Computed values

Ga2ZnY3 in P-3m1, no. 164, neutral Y vacancy defect (Vac_{Y}) (next to 7 Ga and 1 Zn), 36-atom cell; PBEsol; average DOS within approximately ±0.4 eV of the Fermi level 0.628 states/eV per atom
SnIn5Au3 in Imm2, no. 44, (100) slab, 9.2 Å film; PBEsol (remark: doubtful); average DOS within approximately ±0.2 eV of the Fermi level 0.422 states/eV per atom
AgAlTeSe in I212121; rSCAN (remark: doubtful: it includes the strain energy of another functional's geometry); mixing energy relative to AgAlSe2 and AgAlTe2 in the P-4m2 structure 8.195 meV/atom
Ca4LaSe5 in I4/mmm, (110) surface, 8.9 Å film; r2SCAN; average DOS within approximately ±0.2 eV of the Fermi level 0.188 states/eV per atom
Sc2YN3 in P2_1/m, no. 11, (100) slab, 16.9 Å film; LDA (remark: doubtful: it includes the strain energy of another functional's geometry); γ_surf 3.05 J/m^2
GaAu2Zr in Fm-3m, no. 225, (110) slab, 4.6 Å film; TASK; average DOS within approximately ±0.2 eV of the Fermi level 0.643 states/eV per atom
CdAg2SiS3Te in Cm, no. 8, (010) slab, 7.9 Å film; r2SCAN; IP 6.03 eV
ScNiCu in I4mm, (110) surface, 9.0 Å film; HSE06; average DOS within approximately ±0.2 eV of the Fermi level 0.444 states/eV per atom
PbYb3O in Pm-3m, no. 221; optB86b-vdW; average DOS within approximately ±0.4 eV of the Fermi level 0.058 states/eV per atom
Pt2V2SSe7 in Pm, no. 6, neutral S-on-Se antisite (S_{Se}) (site 7 of 7), 24-atom cell; rVV10; average DOS within approximately ±0.4 eV of the Fermi level 0.447 states/eV per atom; electron spin polarization in an energy window around EF 50.60 %; total magnetization of the cell 3.821 μB; largest atomic spin magnetic moment 1.116 μB
β-InSe in P6_3/mmc, no. 194, Au on the In site (Au_{In}), 1 in 16; MACE-MPA-0+D3(BJ) (machine-learned potential); substitution energy 1.72 eV
Al7AuSr2 in P4mm, no. 99, neutral interstitial Au (Au_{i}), 40-atom cell, from the pure elements; r2SCAN; formation energy E_f 1.13 eV
VZr6Sb2 in P-62m, no. 189; HSE06; calculated energy gap 0.00 eV
TaTi in P4/nmm, no. 129, (100) slab, 8.2 Å film; HSE06; calculated energy gap 0.00 eV
M'-type TaGdO4, Ti on the Ta site (Ti_{Ta}), 25% Ti; HSE06; calculated largest eigenvalue gap in the neighborhood of the Fermi level 4.375 eV; calculated electronic gap between occupied and empty levels 0.279 eV; total magnetization of the cell 27 μB; largest atomic spin magnetic moment 6.935 μB
Pb5S2Se3 in Immm, no. 71, (100) slab, 8.5 Å film; r2SCAN; γ_surf 0.27 J/m^2
BaSF in C2/m, no. 12; PBEsol; volume 21.9 Å^3/atom [observed: volume = 22.68 Å³/atom (293 K, diffraction)]
Rh4CuAl5 in P4/mmm; r2SCAN+SOC; average DOS within approximately ±0.2 eV of the Fermi level 0.227 states/eV per atom
InPd6Hf in P4/mmm, no. 123, neutral In-on-Pd antisite (In_{Pd}) (next to 4 In and 8 Pd), 32-atom cell, from the pure elements; r2SCAN; formation energy E_f 0.01 eV
PbCa2I6 in P-31m, no. 162, neutral Ca vacancy defect (Vac_{Ca}), 27-atom cell, from the pure elements; r2SCAN+D3(BJ); formation energy E_f 7.31 eV
Ta2Nb4Al7 in R-3m; r2SCAN; crystallographic density Dx 7.263 g/cm³; mean NN distance 2.634 Å; length of lattice vector a 5.145 Å; cell parameter along the c axis 27.60 Å; avg. distance from Ta to its 8 NNs 2.786 Å; avg. distance from Nb to its 8 NNs 2.945 Å
WAlO4 in C2/m, Sc substituting for W, 1 in 6; PBEsol; length of lattice vector a 9.120 Å; length of lattice vector b 5.818 Å; cell parameter along the c axis 4.558 Å; average distance from the dopant site to its 6 nearest neighbors 2.072 Å; relative change in volume per atom 1.656 %
BaIn2Te4 in P4/nbm, (100) surface, 12.7 Å film; r2SCAN; EA 4.12 eV
CaSr2BN3 in P4/mmm, no. 123, (110) slab, 5.2 Å film; r2SCAN; IP 2.82 eV